First-principles data

1. Na$_2$SnPbI$_6$ in P4/mmm, at a pressure of 1.5 GPa: PET-OMAD-S (machine-learned potential) (remark: without LO-TO splitting) top optical phonon 143 cm⁻¹
2. Mo$_2$Ru$_5$Co in Amm2: MACE-MPA-0 (machine-learned potential) (remark: without LO-TO splitting) top optical phonon 190 cm⁻¹
3. TiCO$_4$ in Cmmm: SevenNet-0 (machine-learned potential) (remark: without LO-TO splitting) top optical phonon 1004 cm⁻¹
4. BaAuInAs$_2$ in P3m1, +1.5% strain applied along the [0001] axis: DFT-PBEsol (remark: without LO-TO splitting) top optical phonon 197 cm⁻¹
5. ordered LiTa$_{0.5}$Nb$_{0.5}$O$_3$ in R$\bar{3}$, +3% (0001) biaxial strain: MACE-MPA-0 (machine-learned potential) (remark: without LO-TO splitting) top optical phonon 869 cm⁻¹
6. ZrPtSn in F-43m: DFT-PBE (remark: without LO-TO splitting) top optical phonon 183 cm⁻¹
7. YGaAl$_2$N$_4$ in P3m1, -3% strain along the [0001] axis, no transverse cell relaxation: DFT-PBE (remark: without LO-TO splitting) top optical phonon 817 cm⁻¹
8. RuRhAl in Pmmm: SevenNet-0 (machine-learned potential) (remark: without LO-TO splitting) top optical phonon 401 cm⁻¹
9. B2 TiRu in Pm-3m, at 4.5 GPa: DFT (LDA) (remark: without LO-TO splitting) top optical phonon 243 cm⁻¹
10. Zr$_2$Ti$_2$VN$_5$ in R$\bar{3}$m: SevenNet-0 (machine-learned potential) (remark: without LO-TO splitting) top optical phonon 535 cm⁻¹
11. rutile TiO2 in P42/mnm: DFT-PBEsol (remark: without LO-TO splitting) top optical phonon 794 cm⁻¹ [measured: highest zone-centre phonon = 826 cm⁻¹ (rutile, Raman)]
12. CuPt-ordered InGaSb2 in R3m, +2% biaxial strain in the (0001) plane, other dimensions held: DFT (LDA) (remark: without LO-TO splitting) top optical phonon 203 cm⁻¹
13. GaBNAs in P$\bar{6}$m2, +2% strain applied along the [11$\bar{2}$0] axis: r2SCAN+D4 (remark: without LO-TO splitting) top optical phonon 921 cm⁻¹
14. HfO2 in Pca21, +2.4% biaxial strain in the (010) plane, other dimensions held: DFT-PBEsol (remark: without LO-TO splitting) top optical phonon 713 cm⁻¹ [measured: unstrained HfO2 (P21/c): highest zone-centre phonon = 773 cm⁻¹ (Raman scattering)]
15. Al4PAsSb2 in Cm: DFT-PBEsol (remark: without LO-TO splitting) top optical phonon 407 cm⁻¹
16. Ga$_2$Al$_3$BN$_6$ in P3m1: PET-OMAD-S (machine-learned potential) (remark: without LO-TO splitting) top optical phonon 1119 cm⁻¹